Calculated properties

Formula  Space group  System  Theory  Remark  Result  experiment
CuIn₂IrSn₂  R3̄m, #166  (112̄0) surface plane, 9.0 Å thick layer  MACE-MPA-0 (machine-learned potential)  -  E_surf 0.63 J/m^2  -
ordered GeS₀.₅Se₀.₅  P2₁/m, #11  nanosheet, number of layers: 2  rev-vdW-DF2  -  E_vac − E_CBM 3.75 eV  -
ordered W₀.₅Mo₀.₅N  P3̄m1, #164  (101̄0) surface plane, 7.3 Å thick layer  DFT-LDA  -  average DOS within approximately ±0.2 eV of the Fermi level 0.400 states/eV per atom  -
ordered Al₀.₅In₀.₂₅Ga₀.₂₅P  P4̄2m, #111  -  rSCAN  doubtful  electron effective mass 0.21 m0  -
Al₂Cu  P3̄m1, #164  -  GGA-PBEsol  -  average DOS within approximately ±0.2 eV of the Fermi level 0.230 states/eV per atom; Fermi-surface average of v_F 10.40 10⁵ m/s  -
HfK₂S₆Sb₂  P3̄, #147  (101̄0) surface plane, 5.9 Å thick layer  GGA-PBEsol  -  IP 4.46 eV  -
ordered Hf₀.₅Zr₀.₅N  P4/mmm, #123  point defect Ta_Zr, -0.8% biaxial strain in the (001) plane, 1/8 doping  revPBE  doubtful: it includes the strain energy of another functional's geometry  ΔE_sub 1.63 eV  -
Bi₂CdO₆  Pmn2₁, #31  -  GGA-PBEsol  -  V/N 14.2 Å3/atom  Bi2CdO6 (P321): volume 13.93 Å³/atom (diffraction)
Cs₄SSnTe₃  R3m, #160  -  GGA-PBE  doubtful: it includes the strain energy of another functional's geometry  formation energy -0.83 eV atom⁻¹  -
InGaZnO4  R3m  Si substituting for Ga, 1 in 4  DFT-LDA  -  ΔE_sub -1.09 eV  -
FeSe  -  point defect As_Se in a sheet, 25% As doping  r²SCAN  doubtful  average DOS within approximately ±0.4 eV of the Fermi level 0.881 states/eV per atom; total spin moment per cell 7.168 μB; maximum atom-resolved spin moment 1.939 μB  -
C38-type AlGeMn  -  (100) surface plane, 9.6 Å thick layer  r²SCAN  doubtful: it includes the strain energy of another functional's geometry  E_surf 1.35 J/m^2  -
Al₄Ba  I4/mmm, #139  -  GGA-PBE  -  lattice parameter a 4.581 angstrom; unit-cell parameter c 11.32 angstrom; crystallographic density D_x 3.428 g/cm³; mean NN distance 2.872 angstrom; closest atom–atom distance 2.698 angstrom  a = 4.54, c = 11.16 Å (body-centred tetragonal), density 3.54 g/cm³ (X-ray density)
AsCd  Pbca, #61  (010) surface plane, 3.9 Å thick layer  GGA-PBEsol  -  IP 4.62 eV  -
ZnWO4  P2/c  Cu substituting for Zn, 1 in 4  MS2  -  total spin moment per cell 1 μB; maximum atom-resolved spin moment 0.723 μB  -
ordered Ge₀.₅Si₀.₅O₂  P2₁/c, #14  -  PBE0@PBE  -  calculated widest DOS gap near the Fermi level E_F 5.734 eV; calculated occupied-unoccupied gap 5.734 eV  -
HfN₃Ti₂  P3̄m1, #164  point defect Cl_N (next to 6 Ti), 1 out of 12  DFT-LDA  -  average DOS within approximately ±0.4 eV of the Fermi level 0.400 states/eV per atom  -
Ga2TeSe  -  sheet  PBE+D3(BJ)  doubtful: it includes the strain energy of another functional's geometry  ΔE_mix vs. isostructural 2D GaSe and 2D GaTe 7.862 meV per atom  -
Co  Fm3̄m, #225  (001) surface plane, 13.8 Å thick layer  GGA-PBEsol  -  mean NN distance 2.434 angstrom; geometric slab thickness excluding atomic radii 12.09 angstrom; closest atom–atom distance 2.415 angstrom  -
In₅IrLa  P4/mmm, #123  point defect V_La⁰, 28-atom simulation cell  GGA-PBE  -  average DOS within approximately ±0.4 eV of the Fermi level 0.426 states/eV per atom  -
Li₅O₉P₂V  I4/mcm, #140  point defect Liᵢ⁰, 34-atom simulation cell  GGA-PBE  -  maximum change in position of a host atom 0.302 angstrom  -
AsGa  -  (110) surface slab, roughly 8 Å in thickness, outermost As sites occupied by N  DFT-LDA  -  E_vac − E_CBM 5.21 eV  -
ordered Cd₀.₅Hg₀.₅Se₀.₅Te₀.₅  R3m, #160  point defect In_Cd, 1 out of 7  GGA-PBEsol  -  lattice parameter a 4.493 angstrom; unit-cell parameter c 21.82 angstrom; mean dopant–neighbour distance over the 4 closest atoms 2.754 angstrom; atomic volume change ΔΩ/Ω_0 1.165 %  -
ordered InSe₀.₅S₀.₅  P3m1, #156  -  PBE+D3(BJ)  -  V/N 27.7 Å3/atom  -
CoNiPt  P3m1, #156  point defect Cu_Ni, 25% Cu doping  r²SCAN  -  average DOS within approximately ±0.4 eV of the Fermi level 0.889 states/eV per atom; spin polarisation near the Fermi level -68.60 %; total spin moment per cell 10.82 μB; maximum atom-resolved spin moment 2.127 μB  -
ordered Cd₀.₅Zn₀.₅  P6̄m2, #187  (112̄0) surface plane, 7.3 Å thick layer  GGA-PBE  -  average DOS within approximately ±0.2 eV of the Fermi level 0.450 states/eV per atom  -
LiZnPTe4  I-4  -  PET-OMAD-S (machine-learned potential)  -  formation energy -0.17 eV atom⁻¹  -
ordered Ga₀.₅In₀.₅N  R3̄m, #166  -  GGA-PBE  -  lattice parameter a 3.172 angstrom; unit-cell parameter c 15.61 angstrom  -
scrutinyite-type O₂Sn  -  (100) surface plane, 9.5 Å thick layer  MACE-MPA-0 (machine-learned potential)  -  E_surf 1.58 J/m^2  -
ordered Cd₀.₅Hg₀.₅Se₀.₂₅Te₀.₇₅  R3m, #160  (112̄0) surface plane, 9.3 Å thick layer  PBE+D3(BJ)  -  IP 5.16 eV  -
ordered Ge₀.₇₅Si₀.₂₅  P3m1, #156  (112̄0) surface plane, hydrogen-terminated film, 9.9 Å thick  DFT-LDA  doubtful: it includes the strain energy of another functional's geometry  surface energy referenced to the bulk and molecular H₂ 0.139 J/m^2  -
SiTi  Cmmm, #65  (010) surface plane, 8.2 Å thick layer  GGA-PBEsol  -  work function Φ 3.66 eV  -